| compound | space group | system | functional | remark | result | experiment |
|---|---|---|---|---|---|---|
| GeI₄Pb | C2/m, monoclinic | - | GLLB-SC | - | me* 0.51 mₑ | - |
| MoWO6 | P4mm | -3.6% uniaxial strain along [110] | PET-OMat-S (machine-learned potential) | - | strain energy per atom 27.51 meV per atom; uniaxial tensile stress (negative in compression) -16.72 GPa | - |
| KAlZr2O6 | Fm-3m | - | PBEsol | - | calculated band-gap energy 0.0 eV | - |
| Li₂NbO₆Ta | R-3, rhombohedral | -3.6% uniaxial strain along [0001], other dimensions held | SevenNet-0 (machine-learned potential) | - | strain energy per atom 10.60 meV per atom; uniaxial tensile stress (negative in compression) -8.604 GPa | - |
| AlN | - | +0.8% biaxial strain in the (10-10) plane | LDA | - | calculated band-gap energy 4.4 eV | unstrained AlN (adamantine, P63mc): band gap = 6.2 eV (300 K) |
| BiIn₂SbTe₆ | - | free-standing 2D crystal, +1% uniaxial strain along a shortest lattice vector | PBEsol | doubtful | work function Φ 5.3 eV | - |
| Li₂O | Pn-3m, cubic | - | r2SCAN | - | volume per atom 12 A^3/atom | Li2O (Fm-3m): volume = 8.22 Å³/atom (diffraction) |
| AgAsSe2 | P4/mmm | - | PBE | - | heat of formation 0.0 eV per atom | AgAsSe2 (phase not stated): formation enthalpy = -54.4 kJ/mol (298 K, EMF) |
| Al₆NbTi | Cmmm, orthorhombic | -1% uniaxial strain along [100] | PBEsol | - | volume per atom 16 A^3/atom | - |
| Hf₂N₅Nb₂Zr | R-3m, rhombohedral | +1% biaxial strain in the (0001) plane | MACE-MPA-0 (machine-learned potential) | - | volume per atom 12 A^3/atom | - |
| GeSc2Te4 | I-4m2 | - | PBEsol | - | elastic stiffness coefficient c44 23.54 GPa | - |
| SiGe7 | P3m1 | -4.5% uniaxial strain along [0001], other dimensions held | PET-OMAD-S (machine-learned potential) | without LO-TO splitting | highest-frequency Γ mode without LO–TO splitting 407 cm^-1 | - |
| CsCl-type RuSi | - | +2.4% shear strain between [001] and [110] | PET-OMat-S (machine-learned potential) | - | strain energy per atom 1.984 meV per atom; shear stress 2.101 GPa | - |
| Hg₂S₃Zn | P3m1, trigonal | - | PBE | without LO-TO splitting | highest-frequency Γ mode without LO–TO splitting 300 cm^-1 | - |
| Au₂BiSn | P-6m2, hexagonal | - | r2SCAN | - | average DOS within approximately ±0.2 eV of the Fermi level 0.408 states/eV per atom | - |
| Te₂Ti | - | free-standing 2D crystal, +2.4% biaxial strain in its plane | PBE | - | work function Φ 4.9 eV | - |